rhombohedral KAsF₆ (potassium hexafluoroarsenate) in R3̄ was studied in DD-PBE0 (remark: doubtful: the cell may not be fully relaxed), where its theoretical energy gap equals 12.38 eV.
Within LDA, tetragonal Pd₄S (tetrapalladium sulfide) in P4̄2₁c (uniaxial ε_[110] = +2%, ε⊥ = 0) is found to have a theoretical energy gap of 0.00 eV.
Within r2SCAN, trigonal Cd₃MgSTe₃ in P3m1 is found to have a theoretical energy gap of 1.32 eV.
Experimentally, unstrained NbSe2 (P63/mmc) has a band gap of 0 eV (a metal, no gap). Within GFN1-xTB (tight binding), 1T-niobium diselenide (sheared by +1.8% between the [112̄0] and [0001] axes) is found to have a theoretical energy gap of 0.00 eV.
Within revTPSS, rhombohedral Al₂CuRu in R3m is found to have a theoretical energy gap of 0.00 eV.
Within HISS, monoclinic Al₂As₂InN in Cm (remark: doubtful) is found to have a theoretical energy gap of 0.32 eV.
rhombohedral Au₃SiY₂ in R3̄m was studied in HSE06, where its theoretical energy gap equals 0.00 eV.
In experiments on NaYS2 (R-3m), the optical gap is 4.01 eV (at room temperature, from photoluminescence excitation spectra, on an Eu-doped single crystal). Within DD-r2SCANH, rhombohedral NaYS₂ (sodium yttrium sulfide) in R3̄m is found to have a theoretical energy gap of 3.87 eV.
Measurements on SnSe2 (P-3m1) find a band gap of 1.03 eV (n-type). 1T-tin(IV) selenide (sheared by +2.25% between the [112̄0] and [0001] axes) was studied in SCAN0, where its theoretical energy gap equals 2.21 eV.
Within PBEsol+D3(BJ), orthorhombic Al₂Ga₂P₃Sb in Amm2 (in the unit cell of Ga₂Al₂As₃Sb) is found to have a theoretical energy gap of 0.00 eV.
Within optPBE-vdW, orthorhombic As₂BaPd in Cmcm (in the unit cell of BaPdSb₂) is found to have a theoretical energy gap of 0.00 eV.
orthorhombic HfZr₄ in Immm ((010) plane strained biaxially by +2%, remaining dimensions unchanged) was studied in HSE06, where its theoretical energy gap equals 0.00 eV.
trigonal AlGe₂InSr in P3m1 was studied in PBEsol, where its theoretical energy gap equals 0.00 eV.
trigonal MoNbS₃Se in P3m1 (under uniaxial strain of +0.75% in the [112̄0] direction) was studied in HSEsol, where its theoretical energy gap equals 0.00 eV.
Within HSEsol+SOC, Ru3RhSn8 in P422 (-1% biaxial strain in the (100) plane) is found to have a theoretical energy gap of 0.00 eV.
Within AM05, cubic CrMoW₂ in Fm3̄m is found to have a theoretical energy gap of 0.00 eV.
Within PBEsol, tetragonal AgAlMg₂Se₄ in I4̄2m (+1.6% biaxial strain parallel to (001)) is found to have a theoretical energy gap of 1.64 eV.
tetragonal Al₆NiPtRh₄ in I4/mmm was studied in optB88-vdW, where its theoretical energy gap equals 0.00 eV.
trigonal CsGeIO₆ in P312 (in the unit cell of RbGeO₆I) was studied in PBEsol+D3(BJ), where its theoretical energy gap equals 2.62 eV.
Within LDA, trigonal HfS₂Se₄Sn₂ in P3m1 is found to have a theoretical energy gap of 0.21 eV.
tetragonal Cd₄SeTe₃ in I4̄2m was studied in HISS+SOC, where its theoretical energy gap equals 1.54 eV.
tetragonal AcBLi₂Se₄ in I4̄2m was studied in HSE06, where its theoretical energy gap equals 2.18 eV.
Within LDA, trigonal Al₃As₃GaSb in P3m1 is found to have a theoretical energy gap of 0.00 eV.
L10 FePt in P4/mmm (at 6 GPa) was studied in HSE06, where its theoretical energy gap equals 0.00 eV.
Within LDA, Cs4Ca2Te3S in Cm is found to have a theoretical energy gap of 2.15 eV.
cubic AuCuMgZn in F4̄3m was studied in HSEsol, where its theoretical energy gap equals 0.00 eV.
Within B3PW91, trigonal GaIn₅P₆ in P3m1 is found to have a theoretical energy gap of 1.62 eV.
tetragonal AlAs₃Ga₂ in I4̄m2 was studied in HSE06, where its theoretical energy gap equals 1.77 eV.
cubic GePtRh in F4̄3m was studied in AM05+SOC, where its theoretical energy gap equals 0.00 eV.
Within r2SCAN, monoclinic Co₇NiTi₄ in P2/m (20 GPa) is found to have a theoretical energy gap of 0.00 eV.
Within HSE06, monoclinic Li₂STe₃Tl₂ in C2 ((001) plane strained biaxially by +1%, remaining dimensions unchanged) is found to have a theoretical energy gap of 1.33 eV.
Within HSE06, trigonal InSbSn in P3m1 (under uniaxial strain of -1.5% in the [0001] direction) is found to have a theoretical energy gap of 0.00 eV.